First-principles data

We ran PBEsol on HfTiN [Cmmm, no. 65] and found that its volume per atom is 13.5 A^3/atom.
When Au2CaSiSe2Te2 [C2] is calculated with PBEsol (remark: without LO-TO splitting), the highest Γ-point phonon frequency is 398 cm^-1.
We ran r²SCAN on SnCGeSi5 [Pmm2, no. 25] and found that its computed VBM–CBM gap is 0.00 eV.
When CsSn4Bi3 [P4/mmm] is calculated with HSE03 (remark: without LO-TO splitting), the highest Γ-point phonon frequency is 141 cm^-1.
We ran PET-OMat-S (machine-learned potential) on LaNi4Si [Cmmm, no. 65] and found that its volume per atom is 14.4 A^3/atom.
When ReWCr10 [C2/m] is calculated with r²SCAN (remark: doubtful: two programs disagree under PBEsol), the DOS near EF (about ±0.4 eV) is 0.372 states/eV per atom.
We ran PBEsol on Ga3Al3P2As4 [P3m1, no. 156] and found that its me* is 0.15 m_0.
When rock-salt InN [Fm-3m, no. 225] (-0.5% uniaxial strain along [111]) is calculated with r²SCAN, the volume per atom is 12.6 A^3/atom. When unstrained InN (P63mc) is measured, the volume is 15.39 Å³/atom (diffraction).
We ran PET-OMat-S (machine-learned potential) on YZrFeAl3 [R3m, no. 160] and found that its single-crystal elastic constant C44 is 61.52 GPa, its Poisson's ratio (Voigt–Reuss–Hill average) is 0.249, its longitudinal sound velocity vl (polycrystalline) is 5.970 km/s, its transverse elastic wave velocity in the polycrystal is 3.449 km/s and its Debye characteristic temperature from elastic data is 435.9 K.
When ZnAl2Se4 [P-42m, no. 111] is calculated with PET-OMAD-S (machine-learned potential), the volume per atom is 23.4 A^3/atom. As measured, ZnAl2Se4 (I-4) has a volume of 23.58 Å³/atom (diffraction).
We ran r²SCAN on Rb2LiRhBr6 [P-3m1, no. 164] and found that its me* is 1.10 m_0.
We ran PBEsol on Sr2CoZnO2Se2 [P3m1, no. 156] (-0.5% uniaxial strain along [11-20]) (remark: not the ground state) and found that its volume per atom is 19.6 A^3/atom.